Simulation summary

At the r2SCAN level, Mn5B6 (Cmmm) (no spin) shows an a-axis lattice constant of 2.942 Å, a b-axis length of 20.43 Å, a c of 2.810 Å, a volumetric mass density of 6.678 g/cm3 and an average nearest-neighbor distance of 1.915 Å.

At the r2SCAN level, tetragonal ThCuPO (P4/nmm, no. 129) (+1% biaxial strain in the (110) plane) shows an a-axis lattice constant of 3.898 Å, a c of 8.389 Å, a volumetric mass density of 8.929 g/cm3, an average nearest-neighbor distance of 2.400 Å, a minimum distance from P to its nearest neighbors of 2.406 Å and a largest P–ligand distance in the first coordination shell of 2.406 Å. In the lab, unstrained ThCuPO (P4/nmm) shows a = 3.894 Å.

At the r2SCAN level, monoclinic Ca4Mg2As2BiSb (Cm, no. 8) (-0.5% uniaxial strain along [001]) shows an a-axis lattice constant of 16.62 Å, a b-axis length of 4.435 Å, a c of 7.687 Å, a volumetric mass density of 4.043 g/cm3, an average nearest-neighbor distance of 2.827 Å and a minimum distance from Bi to its nearest neighbors of 2.939 Å.

At the r2SCAN level, Ag2CeN2 (P-3m1) (-2.4% biaxial strain in the (0001) plane) shows an a-axis lattice constant of 3.543 Å, a c of 6.866 Å, a volumetric mass density of 8.540 g/cm3, an average nearest-neighbor distance of 2.387 Å, a minimum distance from N to its nearest neighbors of 2.369 Å and a largest N–ligand distance in the first coordination shell of 2.415 Å.

According to r2SCAN, tetragonal LuFeSi (P4/nmm, no. 129) has an a-axis lattice constant of 3.992 Å, a c of 6.206 Å, a volumetric mass density of 8.693 g/cm3 and an average nearest-neighbor distance of 2.467 Å.

At the HSE06+D3 level, orthorhombic AuAsS (Pca21, no. 29) (-1.5% biaxial strain in the (001) plane) shows an a-axis lattice constant of 7.915 Å, a b-axis length of 5.713 Å, a c of 5.670 Å, a volumetric mass density of 7.875 g/cm3, an average nearest-neighbor distance of 2.301 Å and a minimum distance from As to its nearest neighbors of 2.249 Å.

According to PBEsol, Mn6CN2 (P-31m) (at 5 GPa) has an a-axis lattice constant of 4.696 Å, a c of 4.319 Å, a volumetric mass density of 7.441 g/cm3, an average nearest-neighbor distance of 1.902 Å, a minimum distance from Mn to its nearest neighbors of 1.900 Å and a largest Mn–ligand distance in the first coordination shell of 1.918 Å.

According to HSE06+D3, Ga6Al2Se5S3 (P3m1) (at 3 GPa) has an a-axis lattice constant of 3.630 Å, a c of 30.64 Å, a volumetric mass density of 4.573 g/cm3, an average nearest-neighbor distance of 2.380 Å, a minimum distance from Al to its nearest neighbors of 2.311 Å and a largest Al–ligand distance in the first coordination shell of 2.476 Å.

At the r2SCAN+D3(BJ) level, monoclinic Pt3TiTeSe7 (Cm, no. 8) shows an a-axis lattice constant of 11.62 Å, a b-axis length of 7.389 Å, a c of 8.437 Å, a volumetric mass density of 8.047 g/cm3, an average nearest-neighbor distance of 2.496 Å and a β (conventional cell) of 131.5 degrees.

At the HSE06 level, B3 beryllium telluride shows an a-axis lattice constant of 5.630 Å, a volumetric mass density of 5.085 g/cm3, an average nearest-neighbor distance of 2.438 Å, a minimum distance from Te to its nearest neighbors of 2.438 Å and a largest Te–ligand distance in the first coordination shell of 2.438 Å. In the lab, it shows a = 5.626 Å (sphalerite, 298 K) and a density of 5.09 g/cm³ (zincblende, calculated density).

According to r2SCAN, Sc3Au2Cu (P-3m1) has an a-axis lattice constant of 4.717 Å, a c of 11.62 Å, a volumetric mass density of 8.784 g/cm3 and an average nearest-neighbor distance of 2.829 Å.

At the r2SCAN level, tetragonal Pt2Si (diplatinum silicide) (I4/mmm, no. 139) (-1% uniaxial strain along [110]) shows an a-axis lattice constant of 3.923 Å, a c of 5.995 Å, a volumetric mass density of 15.05 g/cm3, an average nearest-neighbor distance of 2.469 Å, a minimum distance from Si to its nearest neighbors of 2.469 Å and a largest Si–ligand distance in the first coordination shell of 2.469 Å. Experiment gives unstrained Pt2Si (I4/mmm) a density of 16.268 g/cm³ (X-ray). Experiment gives unstrained Pt2Si (ZrH2 type, I4/mmm) a = 3.93, c = 5.92 Å.

According to r2SCAN+rVV10, orthorhombic Mo3VTe8 (Imm2, no. 44) has an a-axis lattice constant of 3.556 Å, a b-axis length of 28.05 Å, a c of 6.167 Å, a volumetric mass density of 7.339 g/cm3 and an average nearest-neighbor distance of 2.705 Å.

According to PBEsol, Fe6PtPdNi2 (P4mm) (-3% biaxial strain in the (001) plane) has an a-axis lattice constant of 2.570 Å, a c of 18.10 Å, a volumetric mass density of 10.47 g/cm3, an average nearest-neighbor distance of 2.513 Å, a minimum distance from Ni to its nearest neighbors of 2.464 Å and a largest Ni–ligand distance in the first coordination shell of 2.570 Å.

At the r2SCAN level, tetragonal Sc4RuAg3 (P4/mmm, no. 123) shows an a-axis lattice constant of 3.309 Å, a c of 13.90 Å, a volumetric mass density of 6.593 g/cm3 and an average nearest-neighbor distance of 2.885 Å.

At the r2SCAN level, Ta5W2 (C2/m) (-0.5% biaxial strain in the (001) plane) shows an a-axis lattice constant of 10.28 Å, a b-axis length of 3.240 Å, a c of 7.344 Å, a volumetric mass density of 17.48 g/cm3, an average nearest-neighbor distance of 2.755 Å and a minimum distance from W to its nearest neighbors of 2.733 Å.